Within PBEsol+U, TiO2 (Pnma) (remark: doubtful: it includes the strain energy of another functional's geometry) is found to have an energy relative to the C2/m structure of 69.37 meV/atom.
elpasolite Cs2LiYCl6 (Fm-3m) (-1% uniaxial strain along [110]) was studied in optB88-vdW (remark: doubtful), where its hole mass (harmonic mean over directions) equals 1.551 m_e.
Within PBEsol, hcp copper (P63/mmc, no. 194) ((0001) in-plane biaxial strain of -0.8%) is found to have a lowest optical phonon at the zone centre (negative if imaginary) of 109.1 cm⁻¹.
Within GFN1-xTB (tight binding), ordered Si0.5Ge0.4Sn0.1 (R3m, no. 160) is found to have a density of states within about 0.2 eV of the Fermi level of 0.075 states/eV per atom.
ordered Ga0.5Al0.5As (P3m1, no. 156) was studied in PBEsol, where its hole mass (harmonic mean over directions) equals 0.172 m_e.
GaAlO3 (R-3) was studied in PBEsol, where its lowest optical phonon at the zone centre (negative if imaginary) equals 177.5 cm⁻¹.
Within WC, NiFe (P4/nmm, no. 129) ((110) in-plane biaxial strain of +2%) is found to have a magnetic moment of 1.54 μB/atom. When unstrained Fe0.5Ni0.5 (alloy, Fm-3m) is measured, the saturation moment per atom is 1.69 μB (experimental value quoted from Swartzendruber et al.).
ordered Cd0.125Zn0.875Te (R3m, no. 160) ((0001) in-plane biaxial strain of +2%) was studied in r2SCAN, where its hole mass (harmonic mean over directions) equals 0.289 m_e.